Simulation summary

## Zr3S2SeTe3 [Cm], at 6 GPa
r²SCAN+D3(BJ) results
unit cell dimension a: 12.57 angstrom
cell length b: 3.663 angstrom
c-axis lattice parameter: 10.79 angstrom
ρ: 6.144 g/cc
average nearest-neighbor distance: 2.652 angstrom
mean distance d_avg of the 6 nearest atoms from the Zr site: 2.726 angstrom

## TaCu3Zn2 [#123]
DFT (r2SCAN) results
unit cell dimension a: 2.825 angstrom
c-axis lattice parameter: 9.926 angstrom
ρ: 10.53 g/cc
average nearest-neighbor distance: 2.556 angstrom
mean Ta–neighbor distance (12 nearest neighbors): 2.765 angstrom

## alpha-V2O5 [Pmmn], +4.5% uniaxial strain along [010]
DFT (r2SCAN) results
unit cell dimension a: 3.476 angstrom
cell length b: 12.04 angstrom
ρ: 3.414 g/cc
average nearest-neighbor distance: 1.686 angstrom
longest V–neighbour distance in the first coordination sphere: 2.124 angstrom
mean lateral strain ε_lat: -2.573 %
experiment: V2O5 (Pmmn): a = 11.493, b = 3.562, c = 4.369 Å (powder X-ray diffraction, on the paper's own axes); unstrained V2O5 (Pmmn): density 3.4 g/cm³ (given as relative density)

## Au2AgIn2Sn [P-4m2]
DFT (r2SCAN) results
unit cell dimension a: 4.644 angstrom
c-axis lattice parameter: 6.438 angstrom
ρ: 10.17 g/cc
average nearest-neighbor distance: 2.824 angstrom

## MgCdSTe [#160], +2% (0001) biaxial strain
DFT (r2SCAN) results
unit cell dimension a: 4.401 angstrom
c-axis lattice parameter: 21.11 angstrom
ρ: 4.170 g/cc
average nearest-neighbor distance: 2.624 angstrom
minimum distance from S to its nearest neighbors: 2.559 angstrom
longest S–neighbour distance in the first coordination sphere: 2.598 angstrom

## FePt2Zn [#123]
DFT (r2SCAN) results
unit cell dimension a: 2.799 angstrom
c-axis lattice parameter: 7.168 angstrom
ρ: 15.12 g/cc
average nearest-neighbor distance: 2.668 angstrom

## MoF5 [#15]
r²SCAN+rVV10 results
unit cell dimension a: 9.393 angstrom
cell length b: 4.882 angstrom
c-axis lattice parameter: 7.521 angstrom
ρ: 4.033 g/cc
average nearest-neighbor distance: 1.867 angstrom
angle between the a and c axes of the conventional cell: 114.2 deg
experiment: MoF5 (monoclinic, C2/m): density 3.5 g/cm³ (298 K)

## FeCoAl2 [Fm-3m], at 15 GPa
DFT (r2SCAN) results
unit cell dimension a: 5.538 angstrom
ρ: 6.597 g/cc
average nearest-neighbor distance: 2.398 angstrom
minimum distance from Fe to its nearest neighbors: 2.398 angstrom
longest Fe–neighbour distance in the first coordination sphere: 2.398 angstrom
relative volume change: -6.376 %

## CaRuRhAs2 [#119]
DFT (PBEsol) results
unit cell dimension a: 4.090 angstrom
c-axis lattice parameter: 10.54 angstrom
ρ: 7.419 g/cc
average nearest-neighbor distance: 2.576 angstrom

## GePTe3 [#148], +1.5% (0001) biaxial strain
rVV10 results
unit cell dimension a: 7.193 angstrom
c-axis lattice parameter: 20.96 angstrom
ρ: 5.161 g/cc
average nearest-neighbor distance: 2.632 angstrom
minimum distance from Te to its nearest neighbors: 2.678 angstrom
longest Te–neighbour distance in the first coordination sphere: 2.682 angstrom

## Ag2Ga2S3Te [C2], -1.5% biaxial strain in the (001) plane
hybrid DFT (HSE06) results
unit cell dimension a: 12.00 angstrom
cell length b: 5.748 angstrom
c-axis lattice parameter: 6.132 angstrom
ρ: 5.122 g/cc
average nearest-neighbor distance: 2.395 angstrom
minimum distance from Te to its nearest neighbors: 2.591 angstrom

## Ag3SbS2Te2 [#5]
DFT (r2SCAN) results
unit cell dimension a: 13.39 angstrom
cell length b: 6.069 angstrom
c-axis lattice parameter: 6.151 angstrom
ρ: 5.634 g/cc
average nearest-neighbor distance: 2.552 angstrom
angle between the a and c axes of the conventional cell: 115.6 deg

## chalcopyrite MgSiAs2 [#122], -1% (110) biaxial strain
DFT (r2SCAN) results
unit cell dimension a: 5.907 angstrom
c-axis lattice parameter: 10.59 angstrom
ρ: 3.635 g/cc
average nearest-neighbor distance: 2.411 angstrom
minimum distance from As to its nearest neighbors: 2.349 angstrom
longest As–neighbour distance in the first coordination sphere: 2.612 angstrom
experiment: unstrained MgSiAs2 (I-42d): a = 5.908, c = 10.6 Å

## Al4NPAs2 [#111], +2% (001) biaxial strain
hybrid DFT (HSE06) results
unit cell dimension a: 5.382 angstrom
c-axis lattice parameter: 5.178 angstrom
ρ: 3.352 g/cc
average nearest-neighbor distance: 2.166 angstrom
minimum distance from N to its nearest neighbors: 2.020 angstrom
longest N–neighbour distance in the first coordination sphere: 2.020 angstrom

## L10 MnAl
DFT (r2SCAN) results
unit cell dimension a: 2.719 angstrom
c-axis lattice parameter: 3.623 angstrom
ρ: 5.080 g/cc
average nearest-neighbor distance: 2.641 angstrom
experiment: a = 2.77, c = 3.54 Å (τ, tetragonally distorted CsCl type); MnAl (τ (L1_0), P4/mmm): density 5.2 g/cm³

## ramsdellite-type TiO2, pressurized to 10 GPa
hybrid DFT (HSE06) results
unit cell dimension a: 9.064 angstrom
cell length b: 2.917 angstrom
c-axis lattice parameter: 4.678 angstrom
ρ: 4.290 g/cc
average nearest-neighbor distance: 1.852 angstrom
minimum distance from Ti to its nearest neighbors: 1.837 angstrom
experiment: TiO2 (Pnma): a = 9.459, b = 2.958, c = 4.902 Å (diffraction, on the paper's own axes); TiO2 (TiO2-R (ramsdellite), Pnma) at ambient pressure: density 3.87 g/cm³

## MgSnTe2 [#166]
DFT (r2SCAN) results
unit cell dimension a: 4.363 angstrom
c-axis lattice parameter: 42.93 angstrom
ρ: 5.607 g/cc
average nearest-neighbor distance: 3.062 angstrom
minimum distance from Te to its nearest neighbors: 3.003 angstrom
longest Te–neighbour distance in the first coordination sphere: 3.181 angstrom

## Au5Ag [#65], ε_[010] = +0.5%, uniaxial
DFT (r2SCAN) results
unit cell dimension a: 4.076 angstrom
cell length b: 12.60 angstrom
c-axis lattice parameter: 4.084 angstrom
ρ: 17.30 g/cc
average nearest-neighbor distance: 2.885 angstrom
minimum distance from Ag to its nearest neighbors: 2.885 angstrom

## In2Ga4NP4As [#1], -0.5% (100) biaxial strain
hybrid DFT (HSE06) results
unit cell dimension a: 6.659 angstrom
cell length b: 6.644 angstrom
c-axis lattice parameter: 7.395 angstrom
ρ: 4.885 g/cc
average nearest-neighbor distance: 2.230 angstrom
minimum distance from As to its nearest neighbors: 2.399 angstrom

## Cs3RbPd2Te4 [C2], at 4 GPa
DFT (r2SCAN) results
unit cell dimension a: 8.841 angstrom
cell length b: 10.67 angstrom
c-axis lattice parameter: 7.959 angstrom
ρ: 5.986 g/cc
average nearest-neighbor distance: 3.027 angstrom
minimum distance from Pd to its nearest neighbors: 2.626 angstrom

## CsLiZnF6 [#149]
DFT (r2SCAN) results
unit cell dimension a: 5.173 angstrom
ρ: 3.581 g/cc
average nearest-neighbor distance: 2.012 angstrom
minimum distance from Zn to its nearest neighbors: 1.888 angstrom
longest Zn–neighbour distance in the first coordination sphere: 1.888 angstrom

## Na2CaGeCl6 [R3]
DFT (r2SCAN) results
unit cell dimension a: 6.927 angstrom
c-axis lattice parameter: 18.55 angstrom
ρ: 2.400 g/cc
average nearest-neighbor distance: 2.702 angstrom
minimum distance from Cl to its nearest neighbors: 2.679 angstrom
longest Cl–neighbour distance in the first coordination sphere: 2.872 angstrom

## Sr2CdAsSb [#36], +1% (010) biaxial strain
hybrid DFT (HSE06) results
unit cell dimension a: 4.634 angstrom
cell length b: 17.00 angstrom
c-axis lattice parameter: 8.116 angstrom
ρ: 5.030 g/cc
average nearest-neighbor distance: 2.943 angstrom
minimum distance from Cd to its nearest neighbors: 2.753 angstrom

## Rh2In3 [#164], ε_[0001] = -2.4%, uniaxial
DFT (r2SCAN) results
unit cell dimension a: 4.519 angstrom
c-axis lattice parameter: 5.362 angstrom
ρ: 9.636 g/cc
average nearest-neighbor distance: 2.682 angstrom
minimum distance from In to its nearest neighbors: 2.670 angstrom
longest In–neighbour distance in the first coordination sphere: 3.220 angstrom

## CaS2 [C2/c]
DFT (r2SCAN) results
unit cell dimension a: 8.841 angstrom
cell length b: 4.348 angstrom
c-axis lattice parameter: 8.016 angstrom
ρ: 2.582 g/cc
average nearest-neighbor distance: 2.370 angstrom
angle between the a and c axes of the conventional cell: 119.5 deg

## PdAu2Zn2 [#166], pressurized to 6 GPa
DFT (r2SCAN) results
unit cell dimension a: 4.271 angstrom
c-axis lattice parameter: 14.11 angstrom
ρ: 14.10 g/cc
average nearest-neighbor distance: 2.596 angstrom
minimum distance from Au to its nearest neighbors: 2.587 angstrom
longest Au–neighbour distance in the first coordination sphere: 3.223 angstrom

## alpha-SnS [#62]
hybrid DFT (HSE06) results
unit cell dimension a: 11.39 angstrom
cell length b: 3.965 angstrom
c-axis lattice parameter: 4.485 angstrom
ρ: 4.942 g/cc
average nearest-neighbor distance: 2.623 angstrom
minimum distance from S to its nearest neighbors: 2.623 angstrom
experiment: a = 11.4, b = 4.091, c = 4.21 Å (diffraction, on the paper's own axes), density 5.22 g/cm³ (herzenbergite)

## SnGeO4 [#119], -1.6% (001) biaxial strain
DFT (r2SCAN) results
unit cell dimension a: 3.802 angstrom
c-axis lattice parameter: 9.864 angstrom
ρ: 5.948 g/cc
average nearest-neighbor distance: 1.915 angstrom
minimum distance from Ge to its nearest neighbors: 1.878 angstrom
longest Ge–neighbour distance in the first coordination sphere: 1.933 angstrom

## Cs2NaWF6 [#225]
DFT (r2SCAN) results
unit cell dimension a: 8.815 angstrom
ρ: 5.688 g/cc
average nearest-neighbor distance: 2.305 angstrom

## AlB2-type TaB2 [#191]
DFT (r2SCAN) results
unit cell dimension a: 3.089 angstrom
c-axis lattice parameter: 3.309 angstrom
ρ: 12.30 g/cc
average nearest-neighbor distance: 2.000 angstrom
mean Ta–neighbor distance (12 nearest neighbors): 2.433 angstrom
experiment: a = 3.098, c = 3.227 Å (AlB2 type), density 12.5 g/cm³ (given as specific gravity)

## Na4RaP2 [#166], ε_[1-100] = -3%, uniaxial
hybrid DFT (HSE06) results
unit cell dimension a: 4.811 angstrom
c-axis lattice parameter: 26.46 angstrom
ρ: 3.500 g/cc
average nearest-neighbor distance: 2.929 angstrom
minimum distance from Ra to its nearest neighbors: 3.494 angstrom
longest Ra–neighbour distance in the first coordination sphere: 3.701 angstrom

## Fr5CuO2Po [#123], ε_[110] = +1%, uniaxial
DFT (r2SCAN) results
unit cell dimension a: 6.164 angstrom
c-axis lattice parameter: 9.716 angstrom
ρ: 6.387 g/cc
average nearest-neighbor distance: 2.773 angstrom
minimum distance from O to its nearest neighbors: 1.791 angstrom
longest O–neighbour distance in the first coordination sphere: 1.791 angstrom